{"compound": "monoclinic Na3Co7O14(001) slab", "space_group": "Cm", "method": "r2SCAN+U+rVV10", "surface energy [J/m²]": 0.7}
{"compound": "cubic BeTe", "space_group": "F-43m", "method": "r²SCAN", "bulk modulus [GPa]": 59, "experiment": "bulk modulus 66.8 GPa (zinc blende (B3), powder, 300 K)"}